First-principles data

* TaNbGe (Fmmm, orthorhombic): GGA-PBEsol mean atomic volume 16.9 Å³ per atom
* tetragonal silver indium sulfide: SOGGA mean atomic volume 23.6 Å³ per atom [lab value: volume 24.16 Å³/atom (diffraction)]
* Ga$_{4}$N$_{3}$As (P3m1, trigonal), +1.5% biaxial strain in the (10-10) plane: r2SCAN+D3(BJ)-ATM mean atomic volume 13.9 Å³ per atom
* Ta$_{6}$O (C2/m, monoclinic), +2.4% biaxial strain in the (001) plane: SevenNet-0 (machine-learned potential) mean atomic volume 16.9 Å³ per atom
* Bi$_{2}$Te$_{2}$Se (Immm, orthorhombic): r2SCAN+SOC mean atomic volume 34.5 Å³ per atom
* ScLaO$_{2}$S (P4mm, tetragonal): PET-OMat-S (machine-learned potential) mean atomic volume 18.6 Å³ per atom
* Ta$_{2}$ZrNbSi$_{2}$ (I4mm, tetragonal): GGA-PBEsol mean atomic volume 17.1 Å³ per atom
* In2S2Se (I41md): r²SCAN mean atomic volume 31.3 Å³ per atom